Calculated properties

Al2 Co1 Ni1 (space group P4/mmm) | GGA-PBEsol | density of states within about 0.2 eV of the Fermi level: 0.575 states/eV per atom | mean Fermi velocity: 3.845 10⁵ m/s
Zn2STe (space group R3m) | GGA-PBEsol | volume: 23.5 Å³ per atom
Mg2 S3 Se2 Zn3 (space group R3m) | SevenNet-0 (machine-learned potential) (remark: without LO-TO splitting) | highest zone-center phonon frequency: 311 cm⁻¹
Ge3 Si2 Sn1 (space group Imm2), (010) face, 18.2 Å film, hydrogen-capped | PW91 (remark: doubtful: it includes the strain energy of another functional's geometry) | surface energy relative to the bulk and H2 molecules: 0.220 J/m²
B1 P1 (space group P6_3/mmc), 2D slab, 4 layers | rVV10 | mean distance to the nearest neighbour: 1.858 Å | height between the outermost atoms: 11.16 Å | mean spacing of the layers: 3.720 Å
Hf1 N1 Ti1 (space group Cmmm), (100) face, 7.0 Å film | revPBE | density of states within about 0.2 eV of the Fermi level: 0.707 states/eV per atom
Al3 Au1 La1 (space group I4mm), (100) face, 4.4 Å film | GGA-PBE | surface energy: 1.19 J/m²
Al2 As7 Ga2 In3 (space group R3m), tellurium dopant on an arsenic site (site 3 of 7), 14.3% Te | GGA-PBEsol | calculated gap between filled and empty levels: 0.000 eV
Ge1 Si7 (space group Cm), neutral germanium on the silicon site (site 7 of 7), 32-atom cell, Si-rich | optB88-vdW (remark: doubtful: it includes the strain energy of another functional's geometry) | formation energy: -0.18 eV
O3 Sc2 (space group Pbcn) | r²SCAN | density: 4.019 g/cm³ | mean distance to the nearest neighbour: 2.073 Å | lattice constant a: 7.758 Å | lattice constant b: 5.346 Å | lattice constant c: 5.496 Å | mean distance from Sc to its 6 nearest neighbours: 2.140 Å [measured: O3 Sc2 (body-centred cubic, Ia-3): density = 3.864 g/cm³]
chalcopyrite MgSiP2 (space group I-42d), neutral Si-on-P antisite, 32-atom cell | revPBE | calculated widest gap near the Fermi level: 0.639 eV | calculated gap between filled and empty levels: 0.477 eV [measured: undoped MgSiP2 (chalcopyrite, I-42d): band gap = 2.34 eV (UV-vis-NIR transmittance)]
Mo2 Re1 Se8 W1 (space group Pmm2) | PBE+D3(BJ) | density of states within about 0.4 eV of the Fermi level: 0.226 states/eV per atom
Mg1 S2 Se2 Zn3 (space group Fmm2) | PBEsol0 | calculated band gap: 3.58 eV
PbSe, (110) film, about 13 Å thick, with Ge for the outermost Pb | rev-vdW-DF2 | calculated smallest direct gap: 0.502 eV
α-Al2O3 (space group R-3c), fluorine dopant on an oxygen site, 1 in 24 | mBJ | calculated widest gap near the Fermi level: 7.213 eV | calculated gap between filled and empty levels: 0.000 eV [measured: undoped Al2O3 (α, R-3c): band gap = 8.8 eV (300 K)]
zinc-blende SiGe, (110) face, 6.0 Å film, hydrogen-capped | WC (remark: doubtful: it includes the strain energy of another functional's geometry) | surface energy relative to the bulk and H2 molecules: 0.246 J/m²
Al3P2As (space group Imm2), (100) surface, 5.8 Å film | HSE06@PBE | calculated band gap: 0.99 eV
M'-YTaO4 (space group P2/c) | GGA-PBE | volume: 12.6 Å³ per atom [measured: volume = 12.22 Å³/atom (diffraction)]
Pt3 S1 Se7 Ti1 (space group Pm), neutral sulfur on the platinum site (next to 2 S and 4 Se), 24-atom cell, from the pure elements | SevenNet-l3i5 (machine-learned potential) (remark: doubtful: it includes the strain energy of another functional's geometry) | formation energy: 2.18 eV
HfTiO4 (space group P21212), (010) surface, 7.6 Å film | RPBE | ionization potential: 6.35 eV
In1 S1 (space group C2/m), 2D slab, 1 layer | DFT-LDA | hole mass (harmonic mean over directions): 0.545 m_e
Al1 Co1 Cu1 (space group F-43m), zinc dopant on an aluminum site, 12.5% Zn | SCAN (remark: doubtful: the cells may differ in a second way, such as a distortion that only some of them made, so their differences needn't come from the stated change) | density of states within about 0.4 eV of the Fermi level: 0.484 states/eV per atom | spin polarisation near the Fermi level: -15.51 % | net spin moment of the cell: 14.2 μB | largest spin moment on one atom: 1.823 μB
Li3 Mg2 (space group C2/m), (110) face, 9.1 Å film | GGA-PBE | mean distance to the nearest neighbour: 2.916 Å | distance between the film's outermost nuclei: 7.956 Å | shortest distance between two atoms: 2.889 Å
Bi2 Ga1 In1 (space group P-4m2), (001) face, 9.5 Å film | PET-OMat-S (machine-learned potential) | surface energy: 0.16 J/m²